Computed values

According to the RPA on formation and cohesion (on r2SCAN's orbitals), Cu3HgS8 (R-3) has an ACFDT-RPA formation energy of -0.12 eV atom⁻¹ and an atomisation energy per atom within the random phase approximation (RPA) of 2.79 eV atom⁻¹.

At the the RPA on formation and cohesion (on r2SCAN's orbitals) level, monoclinic CuS$_2$ (P2/m) shows an ACFDT-RPA formation energy of -0.12 eV atom⁻¹ and an atomisation energy per atom within the random phase approximation (RPA) of 3.03 eV atom⁻¹.

At the the RPA on formation and cohesion (on r2SCAN's orbitals) level, orthorhombic PbSr (Cmcm) shows an ACFDT-RPA formation energy of -0.62 eV atom⁻¹ and an atomisation energy per atom within the random phase approximation (RPA) of 2.89 eV atom⁻¹.

At the the RPA on formation and cohesion (on r2SCAN's orbitals) level, γ-CuI (F-43m) shows an ACFDT-RPA formation energy of -0.31 eV atom⁻¹ and an atomisation energy per atom within the random phase approximation (RPA) of 2.53 eV atom⁻¹. Experiment gives CuI (F-43m) a formation enthalpy of -67.8 kJ/mol (marshite, 298 K) and a cohesive energy of 2.65 eV per atom.

According to the RPA on formation and cohesion (on r2SCAN's orbitals), B1 ScSb has an ACFDT-RPA formation energy of -1.05 eV atom⁻¹ and an atomisation energy per atom within the random phase approximation (RPA) of 4.39 eV atom⁻¹. Experiment gives it a formation enthalpy of -224 kJ/mol (298 K, direct synthesis calorimetry) and a cohesive energy of 774 kJ/mol (heats of formation).

At the the RPA on formation and cohesion (on r2SCAN's orbitals) level, cubic Pt$_2$Sr (Fd-3m) shows an ACFDT-RPA formation energy of -0.89 eV atom⁻¹ and an atomisation energy per atom within the random phase approximation (RPA) of 5.12 eV atom⁻¹.

According to the RPA on formation and cohesion (on r2SCAN's orbitals), tetragonal IrSrAs (I4$_1$md) (remark: from grey As) has an ACFDT-RPA formation energy of -0.74 eV atom⁻¹.

At the the RPA on formation and cohesion (on r2SCAN's orbitals) level, nitratine (NaNO3) (R-3c) shows an ACFDT-RPA formation energy of -0.93 eV atom⁻¹ and an atomisation energy per atom within the random phase approximation (RPA) of 3.56 eV atom⁻¹. Measurements on NaNO3 (R-3c) find a formation enthalpy of -467.9 kJ/mol (298 K) and a cohesive energy of 1795.4 kJ/mol (298 K).

According to the RPA on formation and cohesion (on r2SCAN's orbitals), orthorhombic AlAsO$_4$ (Cmmm) has an ACFDT-RPA formation energy of -2.29 eV atom⁻¹ and an atomisation energy per atom within the random phase approximation (RPA) of 4.94 eV atom⁻¹. As measured, AlAsO4 (P3121) has a formation enthalpy of -1431.1 kJ/mol (298.15 K).

At the the RPA on formation and cohesion (on r2SCAN's orbitals) level, monoclinic ScNiF$_7$ (P2$_1$) shows an ACFDT-RPA formation energy of -2.55 eV atom⁻¹ and an atomisation energy per atom within the random phase approximation (RPA) of 4.03 eV atom⁻¹.

According to the RPA on formation and cohesion (on r2SCAN's orbitals), tetragonal Al$_4$AuPt$_4$Rh$_2$Y (I4/mmm) has an ACFDT-RPA formation energy of -1.04 eV atom⁻¹ and an atomisation energy per atom within the random phase approximation (RPA) of 5.55 eV atom⁻¹.

According to the RPA on formation and cohesion (on r2SCAN's orbitals), cubic In$_2$Ni (Fm-3m) (remark: from fcc In) has an ACFDT-RPA formation energy of -0.16 eV atom⁻¹.

At the the RPA on formation and cohesion (on r2SCAN's orbitals) level, rhombohedral Sc$_3$Li$_2$P$_3$S (R3m) shows an ACFDT-RPA formation energy of -1.51 eV atom⁻¹ and an atomisation energy per atom within the random phase approximation (RPA) of 4.56 eV atom⁻¹.

At the the RPA on formation and cohesion (on r2SCAN's orbitals) level, monoclinic VLiO$_3$ shows an ACFDT-RPA formation energy of -2.39 eV atom⁻¹.

At the the RPA on formation and cohesion (on r2SCAN's orbitals) level, orthorhombic Pd$_3$Te$_2$ (Cmcm) shows an ACFDT-RPA formation energy of -0.34 eV atom⁻¹ and an atomisation energy per atom within the random phase approximation (RPA) of 3.37 eV atom⁻¹.

According to the RPA on formation and cohesion (on r2SCAN's orbitals), TcSi (P213) has an ACFDT-RPA formation energy of -0.47 eV atom⁻¹ and an atomisation energy per atom within the random phase approximation (RPA) of 6.17 eV atom⁻¹.

At the the RPA on formation and cohesion (on r2SCAN's orbitals) level, orthorhombic LiAlC$_2$N$_4$ (Pbcn) shows an ACFDT-RPA formation energy of -0.57 eV atom⁻¹ and an atomisation energy per atom within the random phase approximation (RPA) of 5.32 eV atom⁻¹.

According to the RPA on formation and cohesion (on r2SCAN's orbitals), MgSc2ZrO6 (R3) (remark: from hcp Zr) has an ACFDT-RPA formation energy of -3.60 eV atom⁻¹.

At the the RPA on formation and cohesion (on r2SCAN's orbitals) level, cubic InPt$_6$Ti (Fm-3m) (remark: from hcp Ti) shows an ACFDT-RPA formation energy of -0.66 eV atom⁻¹.

At the the RPA on formation and cohesion (on r2SCAN's orbitals) level, zincblende BeS shows an ACFDT-RPA formation energy of -1.33 eV atom⁻¹ and an atomisation energy per atom within the random phase approximation (RPA) of 4.29 eV atom⁻¹. In experiments on it, the formation enthalpy is -55.8 kcal/mol (298 K) and the cohesive energy is 199.7 kcal/mol, or 4.33 eV per atom.

According to the RPA on formation and cohesion (on r2SCAN's orbitals), monoclinic Ga2S3 (Cc) has an ACFDT-RPA formation energy of -0.85 eV atom⁻¹ and an atomisation energy per atom within the random phase approximation (RPA) of 3.58 eV atom⁻¹. When it is measured, the formation enthalpy is -122.8 kcal/mol (298 K) and the cohesive energy is 3.92 eV per atom (heats of formation).

At the the RPA on formation and cohesion (on r2SCAN's orbitals) level, tetragonal YB$_4$ (P4/mbm) shows an ACFDT-RPA formation energy of -0.63 eV atom⁻¹ and an atomisation energy per atom within the random phase approximation (RPA) of 5.96 eV atom⁻¹. Measurements on it find a formation enthalpy of -261.7 kJ/mol (UB4 type, 298 K, reaction calorimetry with Pt).

At the the RPA on formation and cohesion (on r2SCAN's orbitals) level, CsCl-type InRh (Pm-3m) shows an ACFDT-RPA formation energy of -0.52 eV atom⁻¹ and an atomisation energy per atom within the random phase approximation (RPA) of 4.58 eV atom⁻¹.

At the the RPA on formation and cohesion (on r2SCAN's orbitals) level, 3C-SiC (F-43m) shows an ACFDT-RPA formation energy of -0.35 eV atom⁻¹ and an atomisation energy per atom within the random phase approximation (RPA) of 6.14 eV atom⁻¹. Experiment gives SiC (F-43m) a formation enthalpy of -62.7 kJ/mol (3C, 298 K) and a cohesive energy of 6.15 eV per atom (zincblende).

According to the RPA on formation and cohesion (on r2SCAN's orbitals), monoclinic Ti$_4$YLa$_4$N$_{10}$ (C2/m) (remark: from hcp Ti) has an ACFDT-RPA formation energy of -1.19 eV atom⁻¹.

According to the RPA on formation and cohesion (on r2SCAN's orbitals), monoclinic MgB$_3$C$_2$N (C2/c) has an ACFDT-RPA formation energy of -0.48 eV atom⁻¹ and an atomisation energy per atom within the random phase approximation (RPA) of 5.78 eV atom⁻¹.

At the the RPA on formation and cohesion (on r2SCAN's orbitals) level, tetragonal CuBS$_2$ (I-42d) shows an ACFDT-RPA formation energy of -0.49 eV atom⁻¹ and an atomisation energy per atom within the random phase approximation (RPA) of 4.07 eV atom⁻¹.

At the the RPA on formation and cohesion (on r2SCAN's orbitals) level, InSb shows an ACFDT-RPA formation energy of -0.16 eV atom⁻¹ and an atomisation energy per atom within the random phase approximation (RPA) of 2.77 eV atom⁻¹. Experiment gives it a formation enthalpy of -7.44 kcal/mol (298 K) and a cohesive energy of 523 kJ/mol.

According to the RPA on formation and cohesion (on r2SCAN's orbitals), orthorhombic Ti$_2$BC (Cmcm) (remark: from hcp Ti) has an ACFDT-RPA formation energy of -0.89 eV atom⁻¹.

According to the RPA on formation and cohesion (on r2SCAN's orbitals), rhombohedral Mg$_3$TeO$_6$ (R3) has an ACFDT-RPA formation energy of -2.41 eV atom⁻¹ and an atomisation energy per atom within the random phase approximation (RPA) of 4.51 eV atom⁻¹.

At the the RPA on formation and cohesion (on r2SCAN's orbitals) level, monoclinic CsSb (P2$_1$/c) shows an ACFDT-RPA formation energy of -0.58 eV atom⁻¹.

At the the RPA on formation and cohesion (on r2SCAN's orbitals) level, CaAgSb (Pnma) shows an ACFDT-RPA formation energy of -0.76 eV atom⁻¹ and an atomisation energy per atom within the random phase approximation (RPA) of 3.10 eV atom⁻¹.